* Co2Al5 in P63/mmc, +1.6% biaxial strain in the (0001) plane: PET-MAD-S 1.6 (machine-learned potential) atomic volume 14 Å³ per atom [lab value: unstrained Co2Al5 (P63/mmc): volume = 13.67 Å³/atom (diffraction)]
* La2FeCoO6 in P-1, +3% uniaxial strain parallel to [100]: MACE-MPA-0 (machine-learned potential) atomic volume 12 Å³ per atom